willemite-II Si₃N₄ (space group I4̄3d) (at a pressure of 15 GPa) was studied in DFT (PBEsol), where its mean atomic volume equals 9.1 Å³ per atom. Experiment gives Si3N4 (P63/m) at ambient pressure a volume of 10.40 Å³/atom (295 K, diffraction).
GeSi₄C₅ (space group P3m1) was studied in DFT (PBEsol), where its mean atomic volume equals 10.7 Å³ per atom.
2H-ScCuO2 (space group P63/mmc) was studied in DFT (PBE), where its mean atomic volume equals 13.0 Å³ per atom. When it is measured, the volume is 12.78 Å³/atom (200 K, diffraction).
Within PET-OMAD-S (machine-learned potential), GeSiO₄ (space group C2) is found to have a mean atomic volume of 15.7 Å³ per atom.
B2 AuCd (+0.5% biaxial strain parallel to (110)) was studied in DFT (PBEsol), where its mean atomic volume equals 18.4 Å³ per atom. Measurements on unstrained AuCd (Pm-3m) find a volume of 18.30 Å³/atom (diffraction).
ScBAs₂ (space group Amm2) was studied in DFT (PBEsol), where its mean atomic volume equals 17.4 Å³ per atom.
Ba₄Y₂ScGaSe₁₀ (space group Cm) was studied in PET-OMat-S (machine-learned potential), where its mean atomic volume equals 30.6 Å³ per atom.
Within DFT (PBEsol), otavite (CdCO₃) (space group R3̄c) is found to have a mean atomic volume of 11.5 Å³ per atom. Measurements on it find a volume of 11.39 Å³/atom (diffraction).
Co₄NiSi₁₀ (space group C2/m) (+1.6% axial strain in the [001] direction) was studied in DFT (PBE), where its mean atomic volume equals 12.9 Å³ per atom.
Within SevenNet-0 (machine-learned potential), Ba₂HfRuO₆ (space group P4/mmm) (+0.8% biaxial strain parallel to (001)) (remark: not the ground state) is found to have a mean atomic volume of 14.3 Å³ per atom.
rock salt CeTe was studied in MACE-MPA-0 (machine-learned potential), where its mean atomic volume equals 32.2 Å³ per atom. In experiments on it, the volume is 31.95 Å³/atom (diffraction).
zinc blende ZnS (space group F4̄3m) was studied in Stillinger-Weber (force field), where its mean atomic volume equals 19.7 Å³ per atom. In experiments on it, the volume is 19.09 Å³/atom (diffraction).
Within DFT (PBE), SiSn (space group P6₃mc) is found to have a mean atomic volume of 27.9 Å³ per atom.
Within PET-OMAD-S (machine-learned potential), β-K2SO4-type Ba₂SiO₄ (-1.5% biaxial strain parallel to (010)) is found to have a mean atomic volume of 15.4 Å³ per atom. As measured, unstrained Ba2SiO4 (Pnma) has a volume of 15.84 Å³/atom (diffraction).
Sb₄N₃F₃ (space group C2/m) was studied in SevenNet-0 (machine-learned potential), where its mean atomic volume equals 16.4 Å³ per atom.
Within PBE+D3(BJ), 1T-TiSe₂ is found to have a mean atomic volume of 20.5 Å³ per atom. When it is measured, the volume is 21.60 Å³/atom (diffraction).
Within SevenNet-0 (machine-learned potential), AgBiS2 (space group R-3m) is found to have a mean atomic volume of 22.6 Å³ per atom. Experiment gives AgBiS2 (P-3m1) a volume of 22.79 Å³/atom (diffraction).
Within PET-OMat-S (machine-learned potential), CuNi₃ (space group I4/mmm) (at a pressure of 6 GPa) is found to have a mean atomic volume of 10.7 Å³ per atom.
Within DFT (LDA), PbZrN₂ (space group P3m1) (at a pressure of 4.5 GPa) is found to have a mean atomic volume of 17.6 Å³ per atom.
ZrSiO4 (space group F-43m) was studied in DFT (PBE), where its mean atomic volume equals 23.8 Å³ per atom. As measured, ZrSiO4 (I41/amd) has a volume of 10.90 Å³/atom (diffraction).
Within DFT (PBEsol), MnFe₂ (space group C2/m) (+2.4% axial strain in the [001] direction) is found to have a mean atomic volume of 10.6 Å³ per atom.
LiAlO₂ (space group P4₁2₁2) (+1.6% biaxial strain parallel to (001)) was studied in rigid-ion Morse (force field), where its mean atomic volume equals 10.2 Å³ per atom. Experiment gives unstrained LiAlO2 (P41212) a volume of 10.43 Å³/atom (345 K, diffraction).
Within PET-OMAD-S+D3(BJ) (machine-learned potential), Sb3AsSe3 (space group R3m) (+2.4% uniaxial strain along [1-100]) is found to have a mean atomic volume of 26.3 Å³ per atom.
SiC (space group R3̄m) (-0.8% axial strain in the [112̄0] direction) was studied in MEAM (force field), where its mean atomic volume equals 9.7 Å³ per atom. When unstrained SiC (R3m) is measured, the volume is 10.33 Å³/atom (diffraction).